- Ca2LaFeO6 (R-3), (0001) plane strained biaxially by -3.6%: PET-OMat-S (machine-learned potential) strain-induced change in total energy 30.10 meV/atom, ⟨σ∥⟩ (tension positive) -10.14 GPa
- In2Ga3AlP6 (P3m1): GFN1-xTB (tight binding) atomic volume 23.2 Å³ per atom
- CdMn3Te4 (P-3m1), 1.5 GPa: PBE magnetic moment per atom 0.61 μB/atom
- Cu2GaAlO4 (C2/m): PBE me* 0.51 m0
- SnBiSbTe4, sheet, in-plane εxx = εyy = -1%: PBEsol me* 0.10 m0
- CaF2 (Pmc2_1), strained +3.38% in shear between [100] and [010]: GW (G0W0@PBE) calculated smallest direct gap 10.35 eV [measured: unstrained CaF2 (Fm-3m): smallest direct gap = 12.1 eV (far-UV reflectance)]
- CdI2, sheet, in-plane εxx = εyy = +1%: HSE06@PBE calculated smallest direct gap 3.619 eV
- Ag2Ga (P-62m): LDA (remark: doubtful) density of states at the Fermi level 0.342 states/eV per atom